Computed values

Task: estimate the PBE+U result for monoclinic Li2MnO3 (-0.8% uniaxial strain along [010]) (remark: doubtful).
Answer: mean electron effective mass 3.20 m_e

Q: What does GLLB-SC give for a two-dimensional crystal of BiGa2SbTe6?
A: The mean electron effective mass is 0.23 m_e.

Q: What does WC give for rhombohedral GaO4TlZn in R3m, #160 (at 4.5 GPa)?
A: The mean electron effective mass is 0.14 m_e.

Q: What does GLLB-SC give for a two-dimensional crystal of In4SSe3?
A: The mean electron effective mass is 0.23 m_e.

Q: What does rVV10 give for ottemannite Sn2S3 in Pnma (+2% biaxial strain in the (010) plane)?
A: The mean electron effective mass is 0.81 m_e.

Q: What does DFT (PBE) give for zinc-blende cadmium monosulfide in F-43m, #216 (-1.5% biaxial strain in the (111) plane)?
A: The mean electron effective mass is 0.12 m_e.
As measured, unstrained CdS (P63mc) has an electron mass of 0.21 m_e (average weighted mass).

Q: What does DFT (PBEsol) give for monoclinic zirconium(IV) oxide (+1.2% shear strain between [010] and [001]) (remark: doubtful: the differences between the cells may be largely numerical noise or rounding)?
A: The mean electron effective mass is 1.60 m_e.

Q: What does DFT (PBEsol) give for orthorhombic gallium sesquioxide (Ga2O3) in Pbcn, #60?
A: The mean electron effective mass is 0.21 m_e.
As measured, Ga2O3 (beta, monoclinic, C2/m) has an electron mass of 0.28 m_e.

Task: estimate the DFT (PBE) result for CdZnSSe in Pmm2 (at 1 GPa).
Answer: mean electron effective mass 0.11 m_e

Task: estimate the DFT (PBE) result for monoclinic Ga2InN4Y in Cm, #8.
Answer: mean electron effective mass 0.10 m_e

Task: estimate the rev-vdW-DF2 result for trigonal Ge2O5Sc2 in P-3m1, #164.
Answer: mean electron effective mass 0.63 m_e

Task: estimate the DFT (PBE) result for Rb4PtPdF12 in R-3m.
Answer: mean electron effective mass 5.05 m_e

Task: estimate the DFT (PBE) result for hexagonal AuRb5Se3 in P-62m, #189 (on the lattice of Rb5AgSe3).
Answer: mean electron effective mass 0.25 m_e

Task: estimate the mBJ result for rhombohedral Ge2MgO6Zn in R3, #146 (+2.4% uniaxial strain along [11-20], other dimensions held).
Answer: mean electron effective mass 0.37 m_e

Task: estimate the DFT (PBEsol) result for cubic GeHf5N8 in F-43m, #216.
Answer: mean electron effective mass 0.60 m_e

Task: estimate the AM05 result for hexagonal Ba3O9PbTa2 in P6_3/mmc, #194 (remark: doubtful).
Answer: mean electron effective mass 1.20 m_e